{"compound": "Y5Co2Cu", "space_group": "Fmmm, orthorhombic", "system": "neutral B interstitial, 32-atom host supercell", "method": "r²SCAN", "largest atomic shift in the host crystal [Å]": 1.901}
{"compound": "ordered GeS0.5Se0.5", "space_group": "P2_1/c, monoclinic", "system": "two-dimensional (2D) nanosheet, 2-layer slab", "measured": "bulk GeS0.5Se0.5 (alloy, Pnma): smallest direct gap = 1.38 eV (polarised absorption and photoreflectance)", "method": "GW (G₀W₀@r2SCAN)", "theoretical Eg (direct) [eV]": 2.229}
{"compound": "Rh2Ge", "space_group": "Pnma", "system": "(100) surface, 8.1 Å film", "method": "HSE06", "theoretical band gap Eg [eV]": 0.00}
{"compound": "Sc3Ni4P4", "space_group": "C2/m, monoclinic", "system": "neutral P vacancy (6-fold site), 33-atom host supercell, chemical potentials taken from the elemental phases", "method": "PBEsol", "E_f [eV]": 3.70}
{"compound": "K2MnGeF6", "space_group": "R-3, rhombohedral", "system": "substitutional Al impurity at the Ge site, sublattice concentration 1/4", "method": "r²SCAN", "remark": "doubtful", "total magnetic moment per cell [μB]": 21}
{"compound": "LaRh2CoGa4(11-20) slab", "space_group": "R-3m, rhombohedral", "system": "film thickness 8.3 Å", "method": "SevenNet-0 (machine-learned potential)", "surface energy σ [J m-2]": 1.21}
{"compound": "V3B2", "space_group": "P4/mbm, tetragonal", "system": "substitutional La impurity at the vanadium site (12-fold site), sublattice concentration 1/18", "method": "r²SCAN", "remark": "doubtful: it includes the strain energy of another functional's geometry", "energy of substitution [eV]": 6.59}
{"compound": "BaRhPdSb2(100) slab", "space_group": "P4/nmm, tetragonal", "system": "film thickness 9.4 Å", "method": "optB88-vdW", "remark": "doubtful: it includes the strain energy of another functional's geometry", "surface energy σ [J m-2]": 0.87}
{"compound": "Mg6Si2N(111) slab", "space_group": "Fm-3m, cubic", "system": "film thickness 19.5 Å", "method": "PBEsol", "average DOS within approximately ±0.2 eV of the Fermi level [states/eV per atom]": 0.313}
{"compound": "Ca4Ga8SnGe3", "space_group": "I4/mmm, tetragonal", "method": "r²SCAN", "remark": "doubtful: the cell and its end members may not have kept one structure", "enthalpy of mixing ΔH_mix from the P4/mmm end members CaGa2Sn and CaGa2Ge [meV/atom]": 0.837}
{"compound": "MgSc2Sn2", "space_group": "P4/mbm, tetragonal", "system": "neutral Mg vacancy, 30-atom host supercell", "method": "WC", "average DOS within approximately ±0.4 eV of the Fermi level [states/eV per atom]": 0.617}
{"compound": "hexagonal InGaO3", "system": "substitutional Te impurity at the Ga site, Te doping level: 12.5%", "method": "r2SCAN+rVV10", "remark": "doubtful: the moment doesn't fit the electron count, so bands are partly filled on this k-mesh", "total magnetic moment per cell [μB]": 0.654, "maximum spin magnetic moment on a single atom [μB]": 0.113}
{"compound": "Hf2CuAs4", "space_group": "P-4m2", "system": "Zn substituting for Cu, 1 in 4", "method": "r²SCAN", "average DOS within approximately ±0.4 eV of the Fermi level [states/eV per atom]": 0.200}
{"compound": "Co2CuAg4Al", "space_group": "P4mm, tetragonal", "method": "r²SCAN", "formation energy [eV per atom]": 0.16}
{"compound": "LuPtAl", "space_group": "Pnma", "system": "(001) surface, 11.5 Å film", "method": "HSE06", "average DOS within approximately ±0.2 eV of the Fermi level [states/eV per atom]": 0.493}
{"compound": "PtB(11-20) slab", "space_group": "P-3m1, trigonal", "system": "film thickness 6.1 Å", "method": "r²SCAN", "average nearest-neighbour interatomic distance [Å]": 1.960, "extent of the slab's atomic coordinates along the surface normal [Å]": 4.513, "smallest interatomic separation [Å]": 1.846}
{"compound": "HfSiO4", "space_group": "I41/amd", "system": "Au substituting for Hf, 1 in 8", "method": "LDA", "remark": "doubtful: it includes the strain energy of another functional's geometry", "energy of substitution [eV]": 14.53}
{"compound": "SrMgIn3", "space_group": "I-4m2", "system": "(100) surface, 7.0 Å film", "method": "PBEsol", "remark": "doubtful", "average DOS within approximately ±0.2 eV of the Fermi level [states/eV per atom]": 0.703}
{"compound": "Al4GaP3As2(010) slab", "space_group": "Cm, monoclinic", "system": "film thickness 5.9 Å", "method": "HSE06", "ionisation energy [eV]": 5.89}
{"compound": "RuCo5Ni4", "space_group": "Pm, monoclinic", "method": "PBEsol", "average DOS within approximately ±0.4 eV of the Fermi level [states/eV per atom]": 1.141, "DOS spin polarization near EF [%]": -33.54, "maximum spin magnetic moment on a single atom [μB]": 1.813}
{"compound": "In2Ag2Au2BiSb", "space_group": "Amm2, orthorhombic", "method": "optB88-vdW", "remark": "doubtful: it includes the strain energy of another functional's geometry", "enthalpy of mixing ΔH_mix from the Amm2 end members In2Au4BiSb and In2Ag4BiSb [meV/atom]": 3.391}
{"compound": "VO", "space_group": "P4/nmm", "system": "(001) surface, 13.4 Å film", "method": "PBEsol", "net magnetic moment μ [μB/atom]": 0.22}
{"compound": "ordered LaGa0.5Al3.5", "space_group": "P4mm, tetragonal", "method": "PBEsol", "average DOS within approximately ±0.4 eV of the Fermi level [states/eV per atom]": 0.454}
{"compound": "Mg2Zn3S4Se", "space_group": "Cm", "system": "neutral S vacancy (site 4 of 4), 30-atom cell, from the pure elements", "method": "HSE06", "E_f [eV]": 4.23}
{"compound": "Ga6Al2Se5S3", "space_group": "P3m1, trigonal", "system": "substitutional P impurity at the S site (site 2 of 3), sublattice concentration 1/9", "method": "r²SCAN", "total magnetic moment per cell [μB]": 1, "maximum spin magnetic moment on a single atom [μB]": 0.317}
{"compound": "WPt8(001) slab", "space_group": "I4/mmm, tetragonal", "system": "film thickness 5.8 Å", "method": "r²SCAN", "average nearest-neighbour interatomic distance [Å]": 2.688, "extent of the slab's atomic coordinates along the surface normal [Å]": 3.863, "smallest interatomic separation [Å]": 2.645}
{"compound": "YIrInGa4", "space_group": "P4/mmm, tetragonal", "system": "neutral Ir vacancy, 28-atom host supercell, chemical potentials taken from the elemental phases", "method": "MACE-MPA-0 (machine-learned potential)", "E_f [eV]": 2.57}
{"compound": "Zr2SiGeO8", "space_group": "I-4m2, tetragonal", "method": "HSE06", "D_calc [g/cm3]": 5.034, "average nearest-neighbour interatomic distance [Å]": 1.755, "a-axis lattice constant [Å]": 6.662, "lattice constant c [Å]": 6.111, "Zr–neighbour distance averaged over the 8 closest atoms [Å]": 2.207}
{"compound": "BeCdSe2", "space_group": "P-4m2", "system": "neutral Se vacancy, 32-atom cell", "method": "PBEsol+D3(BJ)", "theoretical widest band gap in the vicinity of the Fermi level [eV]": 1.651, "theoretical E_LUMO − E_HOMO [eV]": 1.651}
{"compound": "CdInSbSe", "system": "slab cut parallel to the (11-20) plane, ca. 9 Å thick, in the ordered crystal's own setting, outermost Sb sites occupied by Bi", "method": "PBEsol+D3", "theoretical band gap Eg [eV]": 1.03}
{"compound": "BeTe", "space_group": "R-3m, rhombohedral", "system": "substitutional Se impurity at the Te site, sublattice concentration 1/26", "measured": "undoped BeTe (F-43m): band gap = 2.8 eV (indirect)", "method": "rVV10", "theoretical widest band gap in the vicinity of the Fermi level [eV]": 1.922, "theoretical E_LUMO − E_HOMO [eV]": 1.922}
{"compound": "La6NiSn2", "space_group": "Fm-3m", "system": "(111) surface, 5.9 Å film", "method": "r2SCAN+rVV10", "surface energy σ [J m-2]": 0.79}